Computed values

formula	space group	system	observed	functional	calculated electronic band gap [eV]
orthorhombic CaYAgTe3	Cmcm	-	-	r2SCANh	1.52
(001)-oriented rock-salt yttrium monoselenide surface	-	5.7 Å thick layer	bulk YSe (Fm-3m): band gap 0 eV (a metal, no gap)	WC	0.00
(100)-oriented orthorhombic ZrAu3 surface	Pmmn	7.2 Å thick layer	-	HISS+SOC	0.00
monoclinic SrAs2F8	C2/m	-	-	r2SCAN+D3(BJ)	5.59
(10-10)-oriented rhombohedral lithium indium diselenide surface	R-3m	11.2 Å thick layer	bulk LiInSe2 (orthorhombic, Pna21): band gap 2.86 eV (direct)	HSE06	0.00
Fe4Ge	-	(110)-cut slab, thickness ≈ 9 Å	-	r²SCAN	0.00
Sc4Zn3Si	R-3m	(10-10) surface, 6.7 Å film	-	HSE06	0.00
(11-20)-oriented hexagonal Ta2MoN3 surface	P-6m2	7.3 Å thick layer	-	HISS	0.00
(110)-oriented tetragonal Zr5MoRh4 surface	P4/mmm	4.7 Å thick layer	-	HSE06	0.00
SiBiTe3	P-31m	sheet, 2 layers	bulk SiBiTe3 (R-3): band gap 0.25 eV (infrared absorption edge)	rVV10	0.93
MgZrSb	-	(100)-cut slab, around 11 Å in thickness, indices relative to the ordered structure's axes, outermost Mg exchanged for Zn	-	PBEsol	0.00
(010)-oriented monoclinic RaCoN3 surface	C2/m	4.5 Å thick layer	-	HSE06	0.95